With DFT (LDA), we obtain for a (100)-oriented surface of Pb3Si2C [I-4m2] (slab thickness = 4.1 Å) a workfunction of 4.68 eV.
Calculations on a (11-20)-oriented surface of ordered GaP0.4As0.6 [R3m] (slab thickness = 3.9 Å) with DFT-PBEsol yield a surface energy γ of 0.59 J/m^2.
Calculations on a (100)-oriented surface of IrTiO4 [I-4m2] (slab thickness = 5.8 Å) with DFT-PBE yield an avg. NN distance rNN of 1.913 angstrom, a film thickness (nucleus to nucleus) of 4.524 angstrom and a shortest nearest-neighbor distance of 1.775 angstrom.
Calculations on a (110)-cut slab of lithium zinc nitride (~10 Å thick, outermost Li replaced by Cu) with DFT-PBE yield a DOS within ~0.2 eV of EF of 0.057 states/eV per atom.
Calculations on Sb substituting for Te in Zn2STe [R3m] (1 in 7) with optB88-vdW yield a calculated energy of the lowest unoccupied state relative to the highest occupied state of 0.000 eV.
With PBE+D3, we obtain for a (11-20)-oriented surface of Zn2CaAs2 [P-3m1] (slab thickness = 4.2 Å) an ionization potential (IP) of 4.71 eV.
With PET-OMat-S (machine-learned potential), we obtain for ZnAuTi3Hf [Cm] an average volume per atom of 17.7 Å³/atom.
With DFT-PBE, we obtain for Mn2LaSi2 [I4/mmm] a net spin moment of 0.72 Bohr magnetons per atom. When it is measured, the net moment is 0.688 μB/atom (give or take 0.08, the ferromagnetic component of a canted order, at 3 K, by neutron diffraction, on a powder).
Calculations on a 2D slab of Sn2Ge2SeS7 with LAK (remark: doubtful: it includes the strain energy of another functional's geometry) yield a formation energy per atom of -0.30 eV per atom.
Calculations on the (110) surface of chalcopyrite CuInSe2 [I-42d] (4.2 Å film) with PBE+D3 yield an EA of 4.05 eV. Experimentally, CuInSe2 (I-42d) has an electron affinity of 4.6 eV.
Calculations on a 2D slab of silver nitrite [Imm2] (3 layers thick) with PBE+D3(BJ) yield an avg. NN distance rNN of 1.477 angstrom, a vertical distance between the top and bottom atoms of 9.508 angstrom and a mean interlayer spacing ⟨d⟩ of 3.581 angstrom.
Calculations on a (110)-oriented surface of Heusler GaMnCo2 (slab thickness = 8.0 Å) with DFT-PBEsol yield a DOS within ~0.2 eV of EF of 0.993 states/eV per atom, a spin polarization around the Fermi energy of 18.63 % and a largest local magnetic moment (spin contribution) of 3.046 μ_B.
With DFT (LDA), we obtain for a (11-20)-oriented surface of Al2GaAs3 [P3m1] (slab thickness = 6.0 Å) a calculated energy gap of 0.32 eV.
With DFT-r2SCAN, we obtain for a (10-11)-oriented surface of tetraindium tritelluride [R-3m] (slab thickness = 7.4 Å) (remark: doubtful: it includes the strain energy of another functional's geometry) a surface energy γ of 0.32 J/m^2.
Calculations on a substitutional hydrogen impurity at the oxygen site (site 4 of 4) in Nb2YLaO8 [C2] (1 in every 16 substituted) with vdW-DF2 yield a net spin magnetization integrated over the cell of 1 μ_B and a largest local magnetic moment (spin contribution) of 0.636 μ_B.
With PBEsol+D3(BJ), we obtain for a neutral missing gallium atom (site 1 of 6) in Ga6N3P2As [P1] (24-atom supercell) a DOS within ~0.4 eV of EF of 0.205 states/eV per atom.
Calculations on N substituting for C (site 3 of 5) in SiC [P3m1] (1 in 20) with DFT-PBEsol yield an a-axis lattice constant of 3.076 angstrom, a lattice parameter c of 12.56 angstrom, an average bond length at the dopant site (4 nearest neighbors) of 1.917 angstrom and a volume change per atom of -0.577 %.
With revPBE+D3(BJ), we obtain for a (10-10)-oriented surface of alpha-quartz silica (slab thickness = 11.4 Å) an ionization potential (IP) of 7.23 eV. In the lab, SiO2 (amorphous) shows an ionisation energy of 9.4 eV.
Calculations on Pb substituting for Na in TlNaF2 [R-3m] (1 in 7) with DFT (LDA) (remark: doubtful: it includes the strain energy of another functional's geometry) yield a substitution energy of 2.12 eV.
With rSCAN, we obtain for a substitutional iron impurity at the copper site (site 4 of 5) in ZnCu4 [P-6m2] (12.5% Fe-doped) (remark: doubtful) a DOS within ~0.4 eV of EF of 0.377 states/eV per atom, a net spin magnetization integrated over the cell of 2.867 μ_B and a largest local magnetic moment (spin contribution) of 2.935 μ_B.
With PBE+D3(BJ), we obtain for a (100)-oriented surface of Mg2Li3 [C2/m] (slab thickness = 14.4 Å) (remark: doubtful) a DOS within ~0.2 eV of EF of 0.475 states/eV per atom.
With DFT-PBEsol, we obtain for alpha-cadmium sulfate an average volume per atom of 12.3 Å³/atom. Measurements on CdSO4 (Pmn21) find a volume of 12.12 Å³/atom (diffraction).
Calculations on Al2Ti [I41/amd] with PET-MAD-S 1.6 (machine-learned potential) yield a formation energy per atom of -0.47 eV per atom.
Calculations on a neutral Ir-on-Rh antisite in IrRh4Al5 [P4/m] (30-atom cell, from the pure elements) with DFT-PBE (remark: doubtful: it includes the strain energy of another functional's geometry) yield an energy of formation of 0.12 eV.
With r2SCAN+rVV10, we obtain for a 2D slab of Al3In3Se4Te2 a hole conductivity effective mass (directional harmonic mean) of 0.282 m_0.
Calculations on a (11-20)-oriented surface of ordered Si0.5Ge0.5 [P3m1] (6.0-Å-thick slab passivated with hydrogen) with r2SCAN+SOC yield an EA of 3.21 eV.
Calculations on a (100)-oriented surface of AlCuAg2 [I-4m2] (slab thickness = 3.8 Å) with DFT-PBE yield a workfunction of 4.40 eV.
With DFT-r2SCAN, we obtain for a (110)-oriented surface of pyrite-type iridium oxide (slab thickness = 6.9 Å) a DOS within ~0.2 eV of EF of 0.600 states/eV per atom.
Calculations on neutral carbon at an interstitial site in manganese sulfide [R-3m] (28-atom supercell) with rSCAN yield a net spin magnetization integrated over the cell of 2 μ_B and a largest local magnetic moment (spin contribution) of 4.211 μ_B.
With DFT-PBEsol, we obtain for Hf5SiN8 [R-3m] an average volume per atom of 12.2 Å³/atom.
Calculations on TiZrZn2O6 [C2/m] with r2SCAN+D3(BJ) yield an average electron effective mass of 1.27 m_0.
With DFT-PBE, we obtain for a substitutional germanium impurity at the gallium site (next to 4 N) in AlGa2N2P [P3m1] (25% Ge-doped) an a-axis lattice constant of 3.468 angstrom, a lattice parameter c of 16.65 angstrom, an average bond length at the dopant site (4 nearest neighbors) of 2.030 angstrom and a volume change per atom of 2.559 %.